Computed values

When Pb2TiSnO6 (space group Fm-3m) (+2% uniaxial strain along [110]) is calculated with BLYP, the calculated Eg^dir is 2.116 eV.

When Ba2TiSnO6 (space group P4/mmm) (-1.5% biaxial strain in the (001) plane) is calculated with DFT (r2SCAN), the calculated Eg^dir is 3.377 eV.

We ran PBE+D3(BJ) on ZrCl4 (space group #13) and found that its calculated Eg^dir is 3.612 eV.

We ran PBE+D3(BJ) on NaPBr4 (space group #63) (on the lattice of NaBBr4) and found that its calculated Eg^dir is 1.706 eV.

We ran DFT (r2SCAN) on ordered In0.5Al0.5As0.5Sb0.5 (space group #160) (on the lattice of GaAlAsSb) and found that its calculated Eg^dir is 0.352 eV.

We ran GW (G0W0@PBE) on cubic perovskite PbSnO3 and found that its calculated Eg^dir is 3.888 eV. In experiments on PbSnO3 (Fd-3m), the band gap is 2.8 eV (powder, UV-vis diffuse reflectance).

We ran DFT (PBEsol) on PbAs2O6 (space group #162) (at 7.5 GPa) and found that its calculated Eg^dir is 2.699 eV.

When ordered PbHf0.5Ti0.5O3 (space group #25) (+1% biaxial strain in the (100) plane, other dimensions held) is calculated with DFT (PBE), the calculated Eg^dir is 2.366 eV.